{"formula": "rock-salt BaSe", "sg": "Fm-3m", "case": "-2% uniaxial strain along [111]", "xc": "GW (G₀W₀@PBE)", "calculated VBM–CBM gap [eV]": 3.00, "experimental value": "unstrained BaSe (Fm-3m): band gap 3.6 eV"}
{"formula": "AlBP2", "sg": "R3m", "xc": "DFT (PBEsol)", "elastic constant C33 [GPa]": 283.4, "elastic constant C44 [GPa]": 61.06, "ν_VRH": 0.227, "Vickers hardness (empirical model) [GPa]": 10.91, "longitudinal wave velocity of the polycrystalline aggregate [km s⁻¹]": 8.834, "transverse wave speed cT in a polycrystalline solid [km s⁻¹]": 5.253}
{"formula": "HfZrB2", "sg": "P4/mmm", "xc": "DFT (PBEsol)", "V/N [Å³ per atom]": 14.0}
{"formula": "ordered Sn0.5Ge0.5O2", "sg": "No. 65", "xc": "DFT (PBEsol)", "electron effective mass m* [m₀]": 0.19}
{"formula": "platinum", "sg": "No. 225", "xc": "DFT (PBE)", "Debye characteristic temperature from elastic data [K]": 219.6, "experimental value": "Debye temperature 240 K (compiled low-temperature limit)"}
{"formula": "MoTaC2", "sg": "No. 164", "case": "at the lattice parameters of MoVC2", "xc": "DFT (PBEsol)", "⟨dNN⟩ [Å]": 2.132, "mean bond length between the Ta site and its 6 nearest neighbours [Å]": 2.166}
{"formula": "body-centered cubic metallic lithium", "case": "-0.8% (001) biaxial strain", "xc": "MEAM (force field)", "V/N [Å³ per atom]": 21.8, "experimental value": "unstrained Li (Im-3m): volume 21.63 Å³/atom (293 K, diffraction)"}
{"formula": "layered α-lithium metaaluminate", "case": "uniaxially strained by -4.5% along [0001]", "xc": "HSE06@PBE", "calculated VBM–CBM gap [eV]": 8.38}